Calculated properties

| compound | space group | case | method | remark | result | experiment |
|---|---|---|---|---|---|---|
| orthorhombic ordered Ba0.5Sr0.5ZrO3 | Pmm2, #25 | - | PBEsol | without LO-TO splitting | highest zone-center phonon 750 cm⁻¹ | - |
| fluorite-type Al2Cu | Fm-3m | - | PBEsol | - | density of states within about 0.2 eV of the Fermi level 0.281 states/eV per atom; mean Fermi velocity 11.47 10⁵ m/s | - |
| 2H-AlN | - | - | LDA | - | volume 10.2 Å³ per atom | volume 10.43 Å³/atom (diffraction) |
| hexagonal ordered KBeAs0.5Sb0.5 | P-6m2, #187 | - | PBE | doubtful; without LO-TO splitting | highest zone-center phonon 755 cm⁻¹ | - |
| cubic AgBr6K2W | Fm-3m, #225 | 1 GPa | vdW-DF-C09 | - | density of states within about 0.2 eV of the Fermi level 1.122 states/eV per atom | - |
| 21R-CSi | R3m, #160 | under biaxial strain of -0.8% in the (10-10) plane | MEAM (force field) | - | energy relative to the unstrained cell 1.988 meV/atom; mean in-plane stress, positive in tension -3.862 GPa | - |
| GaAl2BN4 | P3m1 | - | revTPSS | - | computed band gap 3.24 eV | - |
| cubic AlCuGa | F-43m, #216 | - | PBEsol | - | computed band gap 0.00 eV | - |
| CdCl2 | R-3m | +0.75% uniaxial strain along [1-100] | PET-OMat-S+D3(BJ) (machine-learned potential) | - | volume 25.3 Å³ per atom | unstrained CdCl2 (R-3m): volume 24.94 Å³/atom (diffraction) |
| graphite (C) | P63/mmc, #194 | under biaxial strain of +1% in the (0001) plane | r2SCAN+rVV10 | - | strain normal to the (0001) plane 0.239 % | - |
| monoclinic Cd4HfO8Sn | P2/m, #10 | - | MACE-MPA-0 (machine-learned potential) | - | bulk modulus 132 GPa | - |
| rhombohedral ordered InGa0.5Al0.5O3 | R3, #146 | (0001) plane strained biaxially by +2.4%, remaining dimensions unchanged | PBEsol | - | mean distance to the nearest neighbour 2.012 Å; shortest distance from In to its first shell of neighbours 2.119 Å; longest distance from In to its first shell of neighbours 2.321 Å | - |